compound	space group	case	method	result	observed
SiB8O8F12	P1	-	r2SCAN, of the electrons alone, at long wavelengths	optical birefringence 0.083; refractive index n 1.342	-
LiNdO2	P21/c	-	r²SCAN	r2SCAN phonon thermal conductivity in the a direction at room temperature from Boltzmann transport theory 3.35 W m-1 K-1; lattice thermal cond. κ_latt ∥ b (T = 300 K, r2SCAN, Boltzmann eq.) 2.46 W m-1 K-1; phonon thermal conductivity along the c axis at room temperature from r2SCAN Boltzmann transport calculations 2.68 W m-1 K-1; thermal-conductivity-weighted median phonon mean free path at room temperature from r2SCAN BTE calculations 25.6 nm; direction-averaged phonon thermal conductivity of the isotopically pure crystal at room temperature from the Boltzmann transport equation with r2SCAN 2.87 W m-1 K-1; τ_4ph⁻¹/τ_tot⁻¹ for heat-carrying modes (r2SCAN-BTE, T = 300 K) 13.0 %	-
CsCu3O2	P-3m1	temperature: 600, bands: hse06, doping: 21	Boltzmann transport at a constant relaxation time (r2SCAN's bands fitted to HSE06's, with spin-orbit coupling)	thermopower at 600 K for electron doping of 10²¹ cm⁻³ within the constant scattering time approximation -111 uV/K; electron conductivity effective mass at n = 10²¹ cm⁻³ and 600 K 0.78 m0; N_v*K* at 600 K for an electron density of 10²¹ cm⁻³ 4.2; (S²σ)_max for electron doping (CRTA, τ = 10 fs, T = 600 K) 45.5 μW/(cm K²); maximum n-type power factor along the best axis at 600 K (τ = 10 fs) 50.9 μW/(cm K²); n-type PF_best/PF_worst at 600 K and the optimal doping for the best axis 1.5	-
La3TaO7	Pnma	-	r²SCAN	formation enthalpy -3.65 eV/atom	-
Nb6AuIn	F4132	-	r²SCAN	formation enthalpy -0.09 eV/atom	-
ordered Mg0.625Hg0.375Se2	R-3	-	r2SCAN+rVV10	calculated direct band gap 1.00 eV	-
CrTaO4	P2/m	-	r2SCAN+U	elastic shear modulus 61 GPa; elastic modulus 158 GPa	CrTaO4 (alloy, P42/mnm): shear modulus 107 GPa, Young's modulus 268 GPa
Be2GeSiN4	I-4	temperature: 300	Boltzmann equation in r2SCAN	direction-averaged lattice contribution to the thermal conductivity at room temperature from Boltzmann transport theory at the r2SCAN level 96.11 W m-1 K-1; r2SCAN phonon thermal conductivity κ_ph in the direction of poorest heat conduction at room temperature 89.0 W m-1 K-1; lattice thermal conductivity anisotropy ratio κ_max/κ_min at room temperature (BTE, r2SCAN) 1.22; ⟨Γ/ω⟩ (phonon BTE, r2SCAN, 300 K) 0.19 %; off-diagonal share of the lattice thermal conductivity at room temperature from r2SCAN Boltzmann transport 0.09 %	-
Cs3LiAg2Si3Te9	P213	temperature: 300	Boltzmann equation in PET-MAD, on a structure that the potential relaxed and DFT didn't	average phonon broadening relative to mode frequency at room temperature from the BTE with a machine-learning force field 31.34 %	-
CrB3	R-3m	element: Cr	r2SCAN, harmonic	one-dimensional root-mean-square displacement of chromium at 298 K from r2SCAN 0.046 Å	-
calcite-type AlBO3	-	-	r²SCAN	net spin moment 0.00 μ_B/atom	-
Cs6Cd6Te11	P1	-	HSE06	calculated direct band gap 1.02 eV; calculated E_g (with SOC) 1.00 eV	-
NaMg3NbAs4	P-43m	temperature: 300	r²SCAN	phonon thermal conductivity along the c axis at room temperature from r2SCAN Boltzmann transport calculations 5.12 W m-1 K-1	-
BaLa2O2	I4/mmm	-	r²SCAN	formation enthalpy -2.43 eV/atom	-
Ag2BiNi2V2O8(AsO4)	I41/acd	-	r2SCAN+U	D_calc 6.22 g/cc; energy above the convex hull of competing phases 32 meV per atom	-
Mg2CdSb2	P42/nmc	temperature: 300	Boltzmann equation in PET-MAD, on a structure that the potential relaxed and DFT didn't	proportion of lattice thermal conductivity due to interband phonon tunnelling at room temperature (Boltzmann transport, machine-learned interatomic potential) 17.49 %; 4-phonon scattering normalised by total scattering for heat-transporting modes at room temperature (phonon Boltzmann equation, MLFF) 9.4 %; phonon mean free path at which the normalized cumulative κ_L reaches 0.5 (BTE with an MLFF, T = 300 K) 36.9 nm; a-axis lattice thermal conductivity at room temperature (BTE, machine-learned potential) 1.08 W m-1 K-1; κ_L along b at room temperature (BTE, MLIP) 1.08 W m-1 K-1; lattice thermal conductivity along the c axis at room temperature (BTE, MLIP) 0.84 W m-1 K-1	-